Q: What does DFT-r2SCAN give for ordered Hf0.25Zr0.75O2 (#121) (remark: without LO-TO splitting)?
A: The highest optical phonon frequency at Γ is 709 cm⁻¹.

Q: What does PET-OMat-S (machine-learned potential) give for Ge3Si (P-4m2) (-0.75% uniaxial strain along [100])?
A: The softest optical mode frequency at q = 0 (negative if unstable) is 88.57 cm⁻¹.

Experiment gives CoPt (P4/mmm) a formation enthalpy of -25 kJ/mol, or -0.13 eV/atom (thermochemical compilation).
Q: What does vdW-DF-C09 give for L11 CoPt (#166)?
A: The formation enthalpy is -0.01 eV atom⁻¹.

Q: What does DFT-PBE give for In3Al4P5As2 (#8)?
A: The orientationally averaged effective hole mass (harmonic average) is 0.389 m_e.

Task: estimate the SevenNet-0 (machine-learned potential) result for Pb2TiSnO6 (#38).
Answer: formation enthalpy -1.88 eV atom⁻¹

Q: What does DFT-PBE give for ordered Ta0.5Nb0.5VSi2 (#47) (at 8 GPa)?
A: The density of states within about 0.2 eV of the Fermi energy is 0.616 states/eV per atom.

Q: What does PET-OMat-S (machine-learned potential) give for Mg2ReB6 (#191)?
A: The formation enthalpy is -0.08 eV atom⁻¹.

Q: What does DFT-PBEsol give for trilithium arsenide (#194) (on the lattice of Li3Sb) (remark: doubtful)?
A: The static dielectric constant is 17.2.

Experiment gives CaSi2 (6-layer polytype, R-3m) a formation enthalpy of -113.4 kJ/mol (powder, 298 K, Knudsen effusion mass spectrometry and microbalance).
Q: What does vdW-DF give for EuGe2-type calcium disilicide?
A: The formation enthalpy is -0.39 eV atom⁻¹.

Q: What does rSCAN give for PtAgAu2 (P2/m)?
A: The density of states within about 0.4 eV of the Fermi energy is 0.349 states/eV per atom.

Task: estimate the AM05 result for KYCdN2 (#115).
Answer: volume per atom 22.2 Å3/atom

Q: What does GFN1-xTB (tight binding) give for ZrSi5N8 (#82) (remark: doubtful: the cell is unstable against strain in DFT)?
A: The incompressibility is 194 GPa.